First-principles data

Crystal; Symmetry; System; Functional; Remark; Enthalpy of formation [eV atom⁻¹]; measured
SnFe2; P-3m1, #164; FM ordering; r²SCAN; doubtful: it includes the strain energy of another functional's geometry; 0.3; -
TiAg; I41/amd; -; HSE06; doubtful; 0.1; TiAg (P4/nmm): formation enthalpy -3.199 kJ/mol (powder, direct synthesis calorimetry)
Zn2Au7; P-31m, #162; -; SevenNet-l3i5 (machine-learned potential); -; -0.1; -
ZrTi5S8; Cmmm; -; PBEsol; -; -1.5; -
SnGaNb6; Pm-3, #200; -; AM05; doubtful: it includes the strain energy of another functional's geometry; -0.2; -
HfMo4SiN2; P-6m2, #187; -; r²SCAN+rVV10; -; -0.2; -
Cu3Ta; P63/mmc, #194; -; vdW-DF-cx; -; 0.2; -
Ga2ZnAg; Cmcm, #63; -; r²SCAN; -; 0.1; -
SrRuTeO6; P312; -; MACE-MPA-0+D3(BJ) (machine-learned potential); -; -1.8; -
FeV2; P-3m1, #164; -; HSE06; doubtful: it includes the strain energy of another functional's geometry; 0.2; -
AgNiCo; P3m1, #156; -; SevenNet-0 (machine-learned potential); -; 0.2; -
TlOsI6; R-3m, #166; -; LDA; doubtful: it includes the strain energy of another functional's geometry; -0.5; -
Hf2SnSrO6; R3, #146; -; HSE06; -; -3.0; -
ordered TiSe0.25Te1.75; Pm, #6; -; vdW-DF-cx; doubtful: it includes the strain energy of another functional's geometry; -0.7; -
CrNb2B6; P6/mmm, #191; -; MS-PBEl; doubtful: it includes the strain energy of another functional's geometry; -0.6; -
MgPd6Ga; P4/mmm; -; HSE06; -; -0.6; -